Calculated properties

compound; symmetry; system; theory; remark; result; experimental value
Cs2As4O7; C2; -; r2SCAN; -; volume 21.9 Å³ per atom; -
CoNaS2; P-3m1; -; HSE06; -; calculated least direct gap 2.57 eV; -
layered double perovskite MnBi2Cs4Cl12; -; -; r2SCAN+rVV10; -; "largest atomic moment 4.38 μB; magnetisation 0.00 T; lead of parallel spins over the best other order -1 meV per magnetic atom"; -
CrKF3; Pnma; -; r2SCAN+rVV10; -; magnetic moment 0.00 μB per atom; -
rhombohedral CsGeI3; -; -; r2SCAN; -; calculated least direct gap 1.14 eV; band gap = 1.53 eV
NiMg4SiH4; Amm2; -; HSE06; -; calculated least direct gap 1.63 eV; -
FeAl6; Cmcm; -; r2SCAN; -; magnetic moment 0.00 μB per atom; -
MnRb2ICl3; I4mm; -; r2SCAN+U+rVV10; -; magnetic moment 0.00 μB per atom; -
HgBaO2; P63/mmc; -; HSE06; -; calculated least direct gap 4.25 eV; -
Pd2MnY; Fm-3m; -; r2SCAN; -; formation energy -0.65 eV per atom; -
Al2SrS4; Cccm; -; PBE; -; formation energy -1.47 eV per atom; -
SnNiLa; Pnma; -; r2SCAN; -; "density 7.81 g/cm³; cohesive energy 4.60 eV/atom; states at Fermi level 0.68 per eV per atom"; -
BeLiN; P213; -; HSE06; -; calculated least direct gap 4.57 eV; -
NbCoI6; Pc; -; r2SCAN+U+rVV10; the magnetic order is undecided; "largest atomic moment 2.53 μB; magnetisation 0.08 T; lead of parallel spins over the best other order -33 meV per magnetic atom"; -
FeCs2O3; C2/c; -; r2SCAN+U; -; magnetic moment 0.00 μB per atom; -
Tl2ZnSnSe4; I-42m; -; r2SCAN+rVV10; -; calculated least direct gap 0.78 eV; -
Li4ZnP2; R3m; -; a fit to the RPA's screening (on r2SCAN's bands); -; inverse range of the screening 1.20 Å⁻¹; -
CoCaSiO4; Pnma; -; r2SCAN; -; "density 3.72 g/cm³; energy above competing phases 30 meV/atom; cohesive energy 5.91 eV/atom"; -
CuCs2Sb; C2/m; -; r2SCAN; -; calculated band gap 1.21 eV; -
LiGe2BN4; Pc; -; r2SCAN; -; volume 9.2 Å³ per atom; -
ZnCa2Li; Fm-3m; -; r2SCAN; -; volume 26.9 Å³ per atom; -
IrLiGe; P4/nmm; -; PBEsol; -; formation energy -0.45 eV per atom; -
Mn3Rh4Sb3; Imm2; -; r2SCAN+rVV10; -; magnetic moment 1.25 μB per atom; -
MoHg2Se2; P3m1; -; a fit to the RPA's screening (on r2SCAN's bands); -; inverse range of the screening 1.28 Å⁻¹; -
MnSe; R3m; -; PBE; -; "density 5.50 g/cm³; energy above competing phases 81 meV/atom; cohesive energy 3.62 eV/atom; states at Fermi level 0.32 per eV per atom"; MnSe (Fm-3m): density = 5.45 g/cm³, cohesive energy = 680 kJ/mol, or 3.52 eV per atom (heats of formation)
AuCl; I41/amd; -; r2SCAN; -; magnetic moment 0.00 μB per atom; -
BaTa2O11As2; R-3m; -; r2SCAN; -; volume 15.6 Å³ per atom; -
Pd3K2Te4; Fmmm; -; a Pourbaix diagram (r2SCAN, with tabulated energies of ions and oxides); -; "largest share of its atoms other than O and H that dissolve or leave as gas at pH 7 from −0.7 to 0.7 V 60 %; volume of the solids with oxygen that it turns into where it is least stable at pH 7 from −0.7 to 0.7 V, over its own 0.0; largest driving force to decompose in water at pH 7 from −0.7 to 0.7 V 0.52 eV per atom"; -
FeIrGeAs; P21/m; -; r2SCAN; -; formation energy -0.17 eV per atom; -
Ga2Np; I41/amd; -; r2SCAN; -; volume 21.8 Å³ per atom; -
ReCl5; I4/m; -; r2SCAN+rVV10; -; volume 24.3 Å³ per atom; -
Rh2NaB2; C2/m; nonmagnetic calculation; r2SCAN; -; formation energy -0.32 eV per atom; -